Rb₄EuSi₂Te₆ in R3, No. 146 was studied in GGA-PBE, where its volume per atom equals 41 Å3/atom. Within r2SCAN+U, Li₃CrF₆ in C2/m, No. 12 is found to have a calculated band gap of 4.2 eV. Within r²SCAN, ErYCl6 in P-3 is found to have a formation energy of -2.6 eV per atom. Within GGA-PBE, TiNbMo in P-3m1, No. 164 is found to have a calculated density of 7.85 g/cc, a decomposition energy ΔEd (compound minus competing phases) of 49 meV atom⁻¹, an E_coh per atom of 6.21 eV per atom and a Fermi-level density of states of 1.66 per eV per atom. As measured, MnO2 (P42/mnm) has a formation enthalpy of -520 kJ/mol (298 K, Kubaschewski thermochemical tables). Within r²SCAN, MnO2 in Pbcn is found to have a formation energy of -2.0 eV per atom. NbSiO₄ in I4₁/amd, No. 141 was studied in r²SCAN, where its highest magnetic moment on any atom equals 0.54 μB, its μ_0M_s equals 0.00 T and its lowest energy among non-FM spin configurations, referenced to FM equals -13 meV per magnetic atom. LiFeS₂ in Pna2₁, No. 33 was studied in r2SCAN+rVV10, where its highest magnetic moment on any atom equals 3.44 μB, its μ_0M_s equals 0.00 T and its lowest energy among non-FM spin configurations, referenced to FM equals -489.5 meV per magnetic atom. Within HSE, RbBaLuF₆ in P-6, No. 174 is found to have a formation energy of -3.8 eV per atom. Y₃ScO₄Br₄ in Amm2, No. 38 was studied in vdW-DF3-opt2, where its net magnetization equals 0.0 μB/atom. Experiment gives VMoO5 (P4/n) a volume of 13.30 Å³/atom (diffraction). vanadyl molybdate in P4/n, No. 85 was studied in HSE06+D3, where its volume per atom equals 13 Å3/atom. BaSrF₄ in R-3m, No. 166 was studied in HSE, where its calculated smallest direct gap equals 8.80 eV. ScTi₂AlGe in I4/mmm, No. 139 was studied in GGA-PBE, where its net magnetization equals 0.0 μB/atom. ScTiBeSi₂ in P4/mbm, No. 127 was studied in r²SCAN, where its calculated band gap equals 0.0 eV. K₄Ti₂Ta₂O₁₁ in R-3m, No. 166 was studied in r2SCAN+U, where its volume per atom equals 14 Å3/atom. Within r2SCAN+rVV10, CoMn₂S₂Br₂ in P-4m2, No. 115 is found to have a net magnetization of 0.0 μB/atom. Within G0W0 from HSE06, RhAsS in Pca21 (start: HSE06) is found to have a min. Eg^dir (G0W0, HSE06 start) of 2.47 eV and an Eg^dir − Eg (HSE06+G0W0) of 0.35 eV.